Simulation summary

We ran DSH on K$_6$OSe$_2$ (P-3m1, trigonal) (under +1.5% shear between [1-100] and [0001]) and found that its calculated lowest direct band-gap energy E$_{dir}$ is 3.848 eV and its optical transition energy (median) is 8.035 eV. When Sn$_2$Zn$_2$SeTe$_3$ (I4/mmm, tetragonal) is calculated with PET-OMAD-S (machine-learned potential), the K$_0$ is 54 GPa. We ran r²SCAN on RbGeCl$_3$ (Pmn2$_1$, orthorhombic) and found that its volume is 29.7 Å³/atom. Measurements on RbGeCl3 (P21/m) find a volume of 30.86 Å³/atom (diffraction). We ran HISS on SrMoFeP2 (I-4m2) (spins up-up-down) and found that its density of states within about 0.4 eV of the Fermi energy is 0.233 states/eV per atom, its spin polarization near the Fermi level is 4.55 % and its maximum site-projected spin moment is 2.837 μB.